DFT results

AM05 gives Li2SnGeSe4 [I-42m] a V/N of 23 A^3/atom.
PBEsol gives CdZnS2 [Pna21] a ΔEf of -0.7 eV/atom.
PBEsol+D3(BJ) predicts that InGa3P2As2 [Cm] (remark: doubtful: it includes the strain energy of another functional's geometry) has a ΔEf of -0.3 eV/atom.
PBEsol predicts that CrTe2 [Pnnm] (-0.5% biaxial strain in the (001) plane) (remark: not the ground state) has a magnetic moment per atom of 0.0 Bohr magnetons per atom. In the lab, unstrained CrTe2 (P-3m1) shows a saturation moment per atom of 0.5667 μB.
HSE06 gives F₈TlV [Amm2] (lattice fixed to that of TlNbF₈) a calculated smallest direct gap of 4.150 eV and an optical transition energy (median) of 8.473 eV.
PBEsol gives Pb₂SeTe [P3m1] a V/N of 39 A^3/atom.
HSE06 predicts that Nb3Ta2Mo4 [P-3m1] (remark: doubtful) has an average DOS within approximately ±0.2 eV of the Fermi level of 0.599 states/eV per atom.
vdW-DF3-opt1 gives Co₇CuNb₃Ti [R3m] (-4.5% [11-20] uniaxial strain) an average DOS within approximately ±0.4 eV of the Fermi level of 1.395 states/eV per atom.
HSE06 predicts that O₃PbSn [R-3c] has a calculated Eg of 3.0 eV. Experimentally, O3PbSn (Fd-3m) has a band gap of 2.8 eV (powder, UV-vis diffuse reflectance).
PET-MAD-S 1.6 (machine-learned potential) gives ScYZn₆ [P4/mmm] (remark: without LO-TO splitting) a highest-frequency Γ mode without LO–TO splitting of 234 cm-1.
r2SCAN gives TiMnIrPt [Pmmm] (remark: doubtful) an elastic Debye temperature θD of 364.7 K.
HSE06 predicts that tetragonal bilayer Ruddlesden–Popper La₃Ni₂O₇ (remark: doubtful: it includes the strain energy of another functional's geometry) has a ΔEf of -2.7 eV/atom.
r2SCAN predicts that Fe₂MnNi [Fm-3m] (lattice fixed to that of Fe₂MnPt) has an average DOS within approximately ±0.2 eV of the Fermi level of 0.955 states/eV per atom, an average vF of 3.067 10⁵ m/s, a spin polarization P close to the Fermi level of -67.88 % and a maximum local spin moment of 3.625 μ_B.
r2SCAN gives K3Na2AuO2Te [P-4m2] an orientationally averaged effective hole mass (harmonic average) of 1.551 m_e.
vdW-DF3-opt2 gives AsCd₃Cl₃ [Pm] a ΔEf of -0.8 eV/atom.
HSE06 gives AlCu₂Se₄Tl [I-42m] a calculated smallest direct gap of 0.401 eV.
optB88-vdW gives Ag₂Al₂GeO₆ [C2/m] (remark: doubtful: it includes the strain energy of another functional's geometry) a ΔEf of -2.1 eV/atom.
SevenNet-0 (machine-learned potential) predicts that wurtzite MnTe [P63mc] (+2% biaxial strain in the (10-10) plane, other dimensions held) (remark: not the ground state) has an E(ε) − E(0) of 5.917 meV/atom and a mean in-plane stress (negative in compression) of 1.446 GPa.
HSE06 predicts that KO₈S₂Sc [C2/m] has a calculated Eg of 6.4 eV.
PBEsol gives Cu₂NiTi [P2₁/m] ((001) in-plane biaxial strain of +0.5%) an average DOS within approximately ±0.2 eV of the Fermi level of 0.681 states/eV per atom, an E(ε) − E(0) of 0.529 meV/atom and a mean in-plane stress (negative in compression) of 1.427 GPa.
vdW-DF-C09 gives CsKPdSi₂ [P-6m2] (remark: without LO-TO splitting) a highest-frequency Γ mode without LO–TO splitting of 655 cm-1.
r2SCAN predicts that Ge₂MoSi₆W₃ [Pm] (+1% [010] uniaxial strain) has a maximum first-shell Mo–neighbour separation r_max of 2.675 Å and a ⟨ε⊥⟩ of -0.125 %.
MACE-MPA-0+D3(BJ) (machine-learned potential) gives O₈P₂SrTi [P-3m1] (remark: without LO-TO splitting) a highest-frequency Γ mode without LO–TO splitting of 1136 cm-1.
HSE06 gives antipolar orthorhombic HfO₂ (applied [001]–[010] shear of +3%) a calculated smallest direct gap of 6.158 eV. Experiment gives unstrained HfO2 (monoclinic, P21/c) a smallest direct gap of 5.61 eV (powder, 300 K, diffuse reflectance).